DFT results

When Zr2NiS4 in Cm (-3% uniaxial strain along [010]) is calculated with GFN1-xTB (tight binding) (remark: doubtful: it relaxed to a cell whose proportions differ from the given one's by over 8%), the cell volume per atom is 20.3 Å3/atom.
When Fe₂Ga₂S₅ in P6₃/mmc is calculated with rev-vdW-DF2, the cell volume per atom is 17.1 Å3/atom.
When Mg5Pd4Co in P4/mmm is calculated with MACE-MPA-0 (machine-learned potential), the cell volume per atom is 15.7 Å3/atom.
We ran DFT (PBEsol) on Ta7Cu6 in R-3m (+1% biaxial strain in the (0001) plane) and found that its cell volume per atom is 14.9 Å3/atom.
We ran DFT (r2SCAN) on β′-molybdic oxide in P2₁/c and found that its cell volume per atom is 13.4 Å3/atom. When it is measured, the volume is 13.34 Å³/atom (diffraction).
When HgIn₄As₄Se in R3m is calculated with SOGGA, the cell volume per atom is 28.1 Å3/atom.
When Ti₂CdBr₄ in C2/m is calculated with rev-vdW-DF2, the cell volume per atom is 28.2 Å3/atom.
We ran vdW-DF3-opt2 on Rb₂NaP in P6₃/mmc and found that its cell volume per atom is 33.2 Å3/atom.
When Nb₃B₄ in Immm (+2.4% biaxial strain in the (010) plane) is calculated with DFT (PBEsol), the cell volume per atom is 10.6 Å3/atom. In the lab, unstrained Nb3B4 (Immm) shows a volume of 10.97 Å³/atom (diffraction).
We ran DFT (PBEsol) on CoPd₂IrGe₈ in C2 (at 9 GPa) and found that its cell volume per atom is 15.2 Å3/atom.
We ran r2SCAN+D3(BJ) on Zr₂SnSSe₅ in Cm (-0.8% biaxial strain in the (001) plane) and found that its cell volume per atom is 25.4 Å3/atom.
When TiNi₂Ga in P4/mmm (+0.8% biaxial strain in the (001) plane) is calculated with PET-OMat-S (machine-learned potential), the cell volume per atom is 13.1 Å3/atom. In the lab, unstrained TiNi2Ga (Fm-3m) shows a volume of 12.71 Å³/atom (diffraction).